First-principles data

NaCo3O6 (C2/m) / r2SCAN+rVV10 / G: 45.8 GPa / Young modulus: 116 GPa
YSF (R3̄m, No. 166) / DFT (PBE) / G: 34 GPa / Young modulus: 88 GPa
V2Ir7 (Cmmm) / DFT (PBE) / G: 210.7 GPa / Young modulus: 519 GPa
Na₂Mn₃O₇ (P1̄, No. 2) / r2SCAN+U / G: 34 GPa / Young modulus: 90 GPa
Mg₂CdAs₂ (Cm, No. 8) / r2SCAN+rVV10 / G: 18 GPa / Young modulus: 48 GPa
K₂AuBi (Cmcm, No. 63) / r2SCAN+rVV10 / G: 8 GPa / Young modulus: 21 GPa
WNBr₃ (P1̄, No. 2) / r2SCAN+rVV10 / G: 8 GPa / Young modulus: 20 GPa
Gd₃Si₂H₄ (Cmmm, No. 65) / r2SCAN meta-GGA / G: 60.9 GPa / Young modulus: 147 GPa
Ni3AlB (Pm-3m) / r2SCAN meta-GGA / G: 71 GPa / Young modulus: 190 GPa
LaAuGe (P6̄m2, No. 187) / r2SCAN meta-GGA / G: 39 GPa / Young modulus: 101 GPa
BiCuOSe (P4/nmm, No. 129) / r2SCAN+rVV10 / G: 37 GPa / Young modulus: 97 GPa [lab value: Young's modulus 76.5 GPa (298 K)]
Re₃Os₆Pd (Amm2, No. 38) / r2SCAN meta-GGA / G: 231 GPa / Young modulus: 579 GPa
Nb2CAs MAX phase (P63/mmc) / r2SCAN meta-GGA / G: 130 GPa / Young modulus: 325 GPa
CsSrI₃ (Cmcm, No. 63) / r2SCAN+rVV10 / G: 7 GPa / Young modulus: 18 GPa
SrRuP (P4/nmm, No. 129), spin-paired calculation / r2SCAN meta-GGA / G: 32 GPa / Young modulus: 77 GPa
ordered K₀.₅Na₀.₅Si₄ (P3m1, No. 156) / r2SCAN+rVV10 / G: 16 GPa / Young modulus: 42 GPa
SrMnF₆ (R3̄m, No. 166) / r2SCAN meta-GGA / G: 28 GPa / Young modulus: 75 GPa
BaBeTiO4 (Cm) / r2SCAN meta-GGA / G: 33.5 GPa / Young modulus: 87 GPa
HoSeF (Pnma, No. 62) / r2SCAN+rVV10 / G: 31 GPa / Young modulus: 83 GPa
ε-FeSi (P2₁3, No. 198), spin-paired calculation / r2SCAN meta-GGA / G: 168 GPa / Young modulus: 410 GPa [lab value: FeSi (P213): shear modulus 116.5 GPa (ultrasonic interferometry with synchrotron X-rays), Young's modulus 310 GPa]
Cu₂SiO₄ (I4̄2m, No. 121) / r2SCAN meta-GGA / G: 51 GPa / Young modulus: 133 GPa
LiIr (Pm3̄m, No. 221) / DFT (PBE) / G: 37 GPa / Young modulus: 103 GPa
GdAg₃ (I4/mmm, No. 139) / r2SCAN meta-GGA / G: 17.4 GPa / Young modulus: 49 GPa
TlHgF2 (I4/mmm) / r2SCAN+rVV10 / G: 14 GPa / Young modulus: 35 GPa